First-principles data

Q: What does PW91 give for tantalum(V) oxide (space group Cm, No. 8) (+2.25% shear deformation between [001] and [010])?
A: The calculated smallest direct gap is 3.249 eV.
Measurements on unstrained Ta2O5 (Amm2) find a band gap of 4.0 eV (powder, diffuse reflectance).

Q: What does RPBE give for LiLaTi2O6 (space group I-42m) (at 3 GPa)?
A: The V/N is 11.5 Å3/atom.